Computed values

| compound | symmetry | system | functional | remark | result | lab value |
|---|---|---|---|---|---|---|
| VMoTe4 | - | sheet, on the lattice of WMoTe4 | PBE | - | electronic density of states near the Fermi level (within about 0.2 eV) 0.643 states/eV per atom | - |
| VBaO<sub>2</sub>S | #25 | - | PBE | - | electronic density of states near the Fermi level (within about 0.2 eV) 0.386 states/eV per atom; spin polarisation near the Fermi level 84.24 %; maximum local spin moment 0.893 μ_B | - |
| NbTi3O8 | P2/m | +1.5% shear strain between [010] and [001] | PBE | - | calculated VBM–CBM gap 0.0 eV | - |
| MoNbV<sub>2</sub>O<sub>8</sub> | #65 | - | PBEsol | - | volume per atom 11 Å3/atom | - |
| HgCd<sub>2</sub>BeS<sub>4</sub> | #6 | - | PET-OMAD-S (machine-learned potential) | - | lowest zone-centre optic mode frequency (negative when imaginary) 30.32 cm⁻¹ | - |
| AlGa<sub>2</sub>N<sub>3</sub> | #156 | at 4 gigapascals | PBEsol | - | hole effective mass (harmonic mean over directions) 0.621 m₀ | - |
| alpha-alane (AlH<sub>3</sub>) | - | uniaxial strain ε = -1% along [0001] | GW (G0W0@PBE) | - | calculated direct gap E<sub>g</sub>,dir 4.492 eV | unstrained AlH3 (R-3c): optical gap = 3.72 eV (powder, UV-vis diffuse reflectance absorption edge) |
| MgZnO2 | P4/mmm | -4.5% uniaxial strain along [100] | GW (G0W0@PBE) | - | calculated direct gap E<sub>g</sub>,dir 4.597 eV | MgZnO2 (alloy, P63mc): band gap = 4.5 eV (film) |
| PbAl2ZrO6 | R32 | - | SCAN | - | electron effective mass 1.29 m₀ | - |
| Co<sub>3</sub>Fe | #47 | uniaxial strain ε = -1% along [010] | PET-OMat-S (machine-learned potential) | - | volume per atom 11 Å3/atom | - |
| TaBiSe<sub>4</sub> | #187 | - | PBE+D3(BJ) | - | formation energy from the elements -0.3 eV atom⁻¹ | - |
| TiSiO<sub>4</sub> | #65 | ε<sub>biax</sub> = -2.25% in the (010) plane | PBE | without LO-TO splitting | highest-frequency Γ mode without LO–TO splitting 878 cm⁻¹ | - |
| ordered NbW<sub>0.5</sub>Mo<sub>0.5</sub>S<sub>4</sub> | #25 | uniaxial strain ε = +3% along [100] | PBE+D3(BJ) | - | calculated VBM–CBM gap 0.0 eV | - |
| ordered In<sub>0.5</sub>Al<sub>1.5</sub>O<sub>3</sub> | #146 | ε<sub>biax</sub> = -1.5% in the (11-20) plane | PBEsol | - | unit-cell parameter c 13.12 Å; density ρ 5.214 g cm⁻³; average distance from each atom to its closest neighbor 1.884 Å; minimum first-shell coordination distance d<sub>min</sub> of O 1.849 Å; first-shell O bond distance (max.) 2.060 Å; strain along the (11-20) plane normal 1.027 % | - |
| ε-TiH2 | I4/mmm | - | PBE | doubtful | average band velocity magnitude at E<sub>F</sub> 2.139 10⁵ m/s | - |
| cubic perovskite CsCdF3 | Pm-3m | +3.6% uniaxial strain along [001] | PBE | - | electron effective mass 0.41 m₀ | - |
| Co2Pd | P-6m2 | - | PW91 | - | net spin moment 1.3 μB per atom | - |
| CoRe<sub>6</sub>Mo | #187 | ε<sub>biax</sub> = +3% in the (11-20) plane | PBEsol | - | volume per atom 15 Å3/atom | - |
| Al<sub>3</sub>Zr<sub>2</sub>Sc<sub>2</sub> | #191 | same cell size and shape as Sc<sub>2</sub>Ta<sub>2</sub>Al<sub>3</sub> | PBEsol | - | electronic density of states near the Fermi level (within about 0.2 eV) 0.755 states/eV per atom | - |
| Mo<sub>3</sub>TaSe<sub>8</sub> | #44 | - | GFN1-xTB (tight binding) | without LO-TO splitting | highest-frequency Γ mode without LO–TO splitting 289 cm⁻¹ | - |
| AlSrS<sub>2</sub>F | #123 | - | PET-MAD-S 1.6 (machine-learned potential) | - | modulus of rigidity (Hill average) 62.72 GPa; Young's modulus (Voigt–Reuss–Hill average) 152.2 GPa; elastic tensor component C<sub>11</sub> 166.2 GPa; elastic tensor component C<sub>12</sub> 66.76 GPa; elastic tensor component C<sub>13</sub> 38.66 GPa; elastic tensor component C<sub>33</sub> 176.7 GPa | - |
| SOD-MgO | - | - | rVV10 | - | formation energy from the elements -2.8 eV atom⁻¹ | MgO (Fm-3m): formation enthalpy = -602 kJ/mol (298 K) |
| Al2SbF | P-6m2 | on the lattice of Ga2SbF | rev-vdW-DF2 | - | average distance from each atom to its closest neighbor 2.426 Å; mean distance between the Al site and its first-shell neighbors 2.484 Å | - |
| wurtzite CdS | #186 | ε<sub>biax</sub> = +2% in the (0001) plane | Stillinger-Weber (force field) | - | volume per atom 26 Å3/atom | unstrained CdS (P63mc): volume = 25.12 Å³/atom (diffraction) |
| ordered Si<sub>3.5</sub>Ge<sub>1.5</sub>C<sub>2</sub> | #44 | +3% biaxial (001) strain at constant perpendicular cell length | PBE | - | electronic density of states near the Fermi level (within about 0.4 eV) 0.141 states/eV per atom | - |
| Zn<sub>7</sub>S<sub>4</sub>Se<sub>3</sub> | #160 | R3m-ordered, unlike-pair fraction 43% | r2SCAN | - | formation energy from the elements -0.9 eV atom⁻¹ | - |
| SnRu<sub>2</sub>PbO<sub>6</sub> | #123 | - | PET-OMat-S (machine-learned potential) | without LO-TO splitting | highest-frequency Γ mode without LO–TO splitting 630 cm⁻¹ | - |
| MnPt2CoB2 | Cm | - | PBEsol | - | avg. NN distance at the Pt site (15 neighbors) 2.645 Å | - |
| ordered Sr<sub>0.5</sub>Ca<sub>0.5</sub>RuO<sub>3</sub> | #123 | - | revPBE | - | calculated VBM–CBM gap 0.0 eV | - |
| SnRbF<sub>3</sub> | #221 | same cell size and shape as CsSnF<sub>3</sub> | PBE | without LO-TO splitting | highest-frequency Γ mode without LO–TO splitting 110 cm⁻¹ | - |
| ordered InP<sub>0.5</sub>Sb<sub>0.5</sub> | #115 | same cell size and shape as In<sub>2</sub>AsSb | HSE06 | - | calculated direct gap E<sub>g</sub>,dir 0.261 eV | - |
| MgZnTe2 | R3m | at 0.5 GPa | HSE06@PBE | - | calculated direct gap E<sub>g</sub>,dir 2.240 eV | - |